Simulation summary

r2SCAN+rVV10 gives NiAl$_2$ in I4/mmm, No. 139 a density of states within about 0.2 eV of the Fermi level of 0.253 states/eV per atom and a mean Fermi velocity of 7.952 10⁵ m/s.

DFT (PBE) predicts that D022 VAl3 in I4/mmm (remark: doubtful) has a density of states within about 0.2 eV of the Fermi level of 0.206 states/eV per atom.

DFT (PBEsol) predicts that CsCl-type NiMn has a density of states within about 0.2 eV of the Fermi level of 0.746 states/eV per atom, a mean Fermi velocity of 3.578 10⁵ m/s, a spin polarisation near the Fermi level of -64.10 % and a largest spin moment on one atom of 3.382 μB.

DFT (PBE) gives SiSn in P$\bar{3}$m1, No. 164 a density of states within about 0.2 eV of the Fermi level of 0.305 states/eV per atom, a shear modulus (Hill average) of 20.15 GPa, a Young's modulus (Hill average) of 53.24 GPa, an elastic constant C11 of 67.41 GPa, an elastic constant C12 of 38.43 GPa and an elastic constant C13 of 32.96 GPa.

DFT (LDA) predicts that FeCoB$_2$ in Pmn2$_1$, No. 31 has a density of states within about 0.2 eV of the Fermi level of 0.655 states/eV per atom, a spin polarisation near the Fermi level of -68.56 % and a largest spin moment on one atom of 1.024 μB.

DFT (PBEsol) predicts that Fe$_2$PCl in P3m1, No. 156 (constrained to the Co$_2$PCl lattice) has a density of states within about 0.2 eV of the Fermi level of 0.762 states/eV per atom, a spin polarisation near the Fermi level of -67.28 % and a largest spin moment on one atom of 2.808 μB.

DFT (PBEsol) gives Rh3Pb2S2 in R-3m (+2% biaxial strain in the (0001) plane, other dimensions held) a density of states within about 0.2 eV of the Fermi level of 0.581 states/eV per atom, an energy relative to the unstrained cell of 10.72 meV/atom and a mean in-plane stress, positive in tension of 4.386 GPa.

vdW-DF gives L10 CoPt in P4/mmm, No. 123 a density of states within about 0.2 eV of the Fermi level of 1.266 states/eV per atom, a mean Fermi velocity of 3.458 10⁵ m/s, a spin polarisation near the Fermi level of -69.15 % and a largest spin moment on one atom of 1.920 μB. When it is measured, the ordered moment is 1.7 μB (for Co, on a powder).

DFT (PBEsol) predicts that InLiO in P4/mmm, No. 123 (P = 10 GPa) has a density of states within about 0.2 eV of the Fermi level of 0.130 states/eV per atom.

LAK predicts that BeAl in P$\bar{6}$m2, No. 187 (P = 12 GPa) has a density of states within about 0.2 eV of the Fermi level of 0.353 states/eV per atom and a mean Fermi velocity of 12.54 10⁵ m/s.

DFT (r2SCAN) gives BaNi$_2$AsSb in I4mm, No. 107 (uniaxial [001] strain of +4.5%, laterally clamped) a density of states within about 0.2 eV of the Fermi level of 0.684 states/eV per atom.

DFT (PBE) predicts that Ag (elemental silver) in C2/m, No. 12 has a density of states within about 0.2 eV of the Fermi level of 0.273 states/eV per atom and a mean Fermi velocity of 13.92 10⁵ m/s.